Measurements on unstrained PtS (P42/mmc) find a volume of 18.36 Å³/atom (diffraction). According to DFT (PBEsol), tetragonal PtS (under uniaxial strain of +0.5% in the [001] direction) has an average volume per atom of 18 A^3/atom. At the mBJ level, cubic perovskite CsF$_{3}$Hg (at a pressure of 10 GPa) (remark: doubtful) shows a harmonic mean of the directional hole effective masses of 0.957 m0. Measurements on LaTe (Fm-3m) find a = 6.41 Å (rock-salt) and a density of 6.68 g/cm³ (cubic, theoretical density). At the DFT (PBEsol) level, rock-salt LaTe shows a cell parameter a of 6.390 Å, a crystal density of 6.785 g/cm^3, a mean NN distance of 3.195 Å and an average nearest-neighbor distance around La (CN = 6) of 3.195 Å. According to revPBE, BaHgO$_{2}$ in #166 (biaxial ε$_{∥}$ = -0.5%, (0001) plane) has a calculated bandgap of 2.5 eV. According to DFT (PBEsol), Ir$_{2}$Sr in #227 (biaxial ε$_{∥}$ = -1.5%, (001) plane) has a near-Fermi-level density of states (DOS, window half-width ≈ 0.2 eV) of 1.004 states/eV per atom, a ħω_p (directional average) of 3.414 eV, an in-plane Drude plasma frequency of 3.538 eV, a ħω_p,c of 3.152 eV, an orientation-averaged ρλ product of 14.08 10⁻¹⁶ Ω m² and a bulk resistivity × MFP, basal plane of 12.74 10⁻¹⁶ Ω m². According to r²SCAN0, half-Heusler CoSbZr has a calculated bandgap of 2.4 eV. According to DFT (PBEsol), LiPN2 in I-42d (+1% uniaxial strain along [100]) has a Hill shear modulus of 98.01 GPa, a VRH-averaged elastic modulus E of 236.7 GPa, a strain energy of 0.529 meV/atom, a uniaxial stress (tension positive) of 1.873 GPa and a Hill-averaged Poisson ratio of 0.207. According to DFT (PBEsol), ZrHfCN in P4/mmm has an average volume per atom of 12 A^3/atom. According to MACE-MPA-0 (machine-learned potential), MgPSn in #129 has an enthalpy of formation of -0.3 eV atom⁻¹. According to DFT (PBE), Mg$_{3}$O$_{4}$Zn in #123 (biaxial ε$_{∥}$ = -0.8%, (001) plane) has a calculated bandgap of 2.7 eV. When MgO3Ti (R-3) is measured, the band gap is 3.7 eV (geikielite). At the HSEsol level, geikielite (MgO$_{3}$Ti) shows a calculated bandgap of 5.3 eV. At the PET-OMAD-S (machine-learned potential) level, CSc$_{3}$Sn in #221 (remark: without LO-TO splitting) shows a highest-frequency Γ mode without LO–TO splitting of 506 cm⁻¹.